1. ordered Hg$_{0.75}$Zn$_{0.25}$Te [Cmmm, no. 65]: r2SCAN density ρ 8.806 g/cm³, mean nearest-neighbor separation 2.868 Å, a-axis length 8.562 Å, unit cell dimension b 12.14 Å, unit cell dimension c 4.272 Å, mean Hg-site bond distance (CN = 6) 3.070 Å
2. WTeO6, sheet: PBE (remark: doubtful) electronic density of states near the Fermi level (within about 0.2 eV) 0.210 states/eV per atom
3. Mo$_{2}$CuLaO$_{6}$ [P4/mmm, no. 123]: PBE density ρ 6.558 g/cm³, mean nearest-neighbor separation 2.126 Å, a-axis length 3.966 Å, unit cell dimension c 7.894 Å, mean Mo-site bond distance (CN = 6) 1.985 Å
4. RuWO$_{4}$ [Cmmm, no. 65], +2% biaxial strain in the (010) plane: rev-vdW-DF2 electronic density of states near the Fermi level (within about 0.2 eV) 0.495 states/eV per atom
5. MnTiO3 [R3c], at 4 GPa: PBE+U maximum site-projected spin moment 4.073 Bohr magnetons [measured: MnTiO3 (R3c) at ambient pressure: ordered moment 3.9 μB (for Mn, at 2 K, by neutron diffraction)]
6. ordered In$_{0.5}$Al$_{0.5}$P$_{0.5}$Sb$_{0.5}$ [P3m1, no. 156], on the lattice of GaAlPSb: LDA lowest optical-branch frequency at the BZ center (negative for an imaginary mode) -28.82 cm⁻¹
7. AlWZr$_{2}$N$_{4}$ [Cm, no. 8]: r2SCAN+rVV10 calculated bandgap 0.00 eV
8. Fe$_{3}$LaBa$_{2}$O$_{9}$ [P$\bar{3}$m1, no. 164], at 5 GPa: LDA net magnetization 0.62 Bohr magnetons per atom
9. ordered MgS$_{0.375}$Se$_{0.375}$Te$_{0.25}$ [P3m1, no. 156]: PET-OMat-S (machine-learned potential) formation energy per atom -1.19 eV per atom
10. NbSrAsS$_{6}$ [P312, no. 149]: LDA average volume per atom 22.8 A^3/atom
11. YGaAl2N4 [P-42m]: PBE calculated minimum vertical band gap 2.576 eV
12. VLiCs$_{2}$S$_{4}$ [Fddd, no. 70], +2.4% uniaxial strain along [010]: GLLB-SC calculated bandgap 2.77 eV